r2SCAN+rVV10 run on brannerite-type magnesium metavanadate (remark: without LO-TO splitting) finished: highest optical phonon frequency at Γ = 947 cm-1; vs experiment: highest zone-centre phonon = 922 cm⁻¹ (monoclinic brannerite-type, powder, 300 K, Raman)
r2SCAN run on Ag1 Se2 Tb1 (P212121) finished: enthalpy of formation = -1.4 eV atom⁻¹
r2SCAN run on Ga1 H6 K2 Rh1 (Fm-3m) finished: electron band mass = 0.28 m₀
HSE06 run on CdCrO4 (I41/amd) finished: calculated direct band gap = 3.54 eV
HSE06 run on Al1 C1 Lu1 O1 (P3m1) finished: calculated direct band gap = 3.55 eV
PBEsol run on B1 Be1 Ta1 (P-6m2) finished: electron-phonon resistivity at 300 K = 15 μΩ·cm
r2SCAN+rVV10 run on As2 Be2 Sr1 (P-3m1) (remark: without LO-TO splitting) finished: highest optical phonon frequency at Γ = 475 cm-1
HSE06 run on Sc2S3 (scandium(III) sulfide) (C2/m) finished: total magnetic moment per atom = 0.0 μ_B/atom
r2SCAN run on Be1 Na1 Sb1 (P63/mmc) finished: volume per atom = 23 Å^3/atom; vs experiment: volume = 23.10 Å³/atom (diffraction)
linear response in r2SCAN run on Al3 Be1 (Pm-3m) finished: electron-phonon coupling constant λ = 0.60
r2SCAN run on Be3As2 (beryllium arsenide) (P42/nmc) finished: enthalpy of formation = -0.2 eV atom⁻¹
Boltzmann equation in PET-MAD, on a structure that the potential relaxed and DFT didn't run on Ca1 O6 Pt1 Rh2 (Cmcm), temperature: 300 finished: relative weight of the Wigner coherence term in κ_lat at 300 K (BTE with an ML interatomic potential) = 1 %, τ_4ph⁻¹/τ_tot⁻¹ for heat-carrying phonons at T = 300 K (machine-learned potential, Boltzmann equation) = 4 %, MLIP-BTE mean free path Λ_50 at 50% thermal conductivity accumulation at 300 K = 79.0 nm